Computed values

1. Sr (strontium) (space group Im-3m), (311) slab, 8.0 Å film: GGA-PBEsol vacuum work function 2.52 eV; vs lab value: Sr (phase not stated): work function 2.59 eV (polycrystal, not well substantiated, thermionic)
2. LuGa3 (space group Pm-3m), (111) slab, 4.8 Å film: WC theoretical E_gap 0.00 eV; vs lab value: bulk LuGa3 (Pm-3m): band gap 0 eV (a metal, no gap)
3. InGaSSe (space group R3m), 2D sheet, 1 layer: HSE (remark: doubtful) electron affinity 3.56 eV
4. SrN2 (space group I4/mmm), neutral H interstitial, 24-atom cell: r2SCAN+D3(BJ) density of states within about 0.4 eV of the Fermi energy 0.495 states/eV per atom
5. wurtzite ZnTe (space group P63mc), (11-20) surface, 8.7 Å film: GGA-PBE theoretical E_gap 1.99 eV; vs lab value: ZnTe (P63mc): optical gap 3.13 eV (nanostructure, 1.5 nm, (11-20) face, UV-Vis absorption)
6. hcp Pb (space group P63/mmc), (10-10) surface, 12.0 Å film: GGA-PBEsol vacuum work function 3.82 eV; vs lab value: Pb (A1 (fcc), Fm-3m): work function 4.02 eV (thermionic emission)
7. GeSiO4 (space group Cmmm), (010) slab, 9.2 Å film: DFT-LDA (remark: doubtful: it includes the strain energy of another functional's geometry) γ_surf 1.56 J m⁻²
8. W2MoSi6 (space group C222), (001) slab, 19.7 Å film: DFT-LDA average nearest-neighbor distance ⟨d_NN⟩ 2.506 Å, slab thickness between the outermost nuclei 17.62 Å, min. internuclear distance 2.419 Å
9. B20 nickel monosilicide (space group P213), (001) slab, 4.5 Å film: r²SCAN (remark: doubtful: it includes the strain energy of another functional's geometry) γ_surf 1.03 J m⁻²
10. Hg3AsSe4I (space group P63mc), 2D sheet, 2 layers: HSE06@PBE (remark: doubtful) VBM depth below vacuum 5.84 eV
11. In2GaAlN4 (space group Cm): GGA-PBEsol average nearest-neighbor distance around In (CN = 4) 2.118 Å
12. RhCo (space group R-3m): GGA-PBEsol cell volume per atom 12.2 Å^3/atom